Simulation summary

Measurements on unstrained InN (P63mc) find a volume of 15.39 Å³/atom (diffraction). Calculations on wurtzite InN [P6$_3$mc] (+3.6% uniaxial deformation along [11-20]) with GFN1-xTB (tight binding) yield a cell volume per atom of 17.7 Å³ per atom.

Calculations on V2CN [P-6m2] with PET-OMat-S (machine-learned potential) yield a cell volume per atom of 10.4 Å³ per atom.

Experiment gives RuGa (Pm-3m) a volume of 13.64 Å³/atom (diffraction). With PET-OMat-S (machine-learned potential), we obtain for B2 RuGa [Pm-3m] a cell volume per atom of 13.9 Å³ per atom.

Calculations on CuAu-ordered GaP$_{0.5}$As$_{0.5}$ ((001) plane strained biaxially by -1%) with PBEsol yield a cell volume per atom of 21.1 Å³ per atom.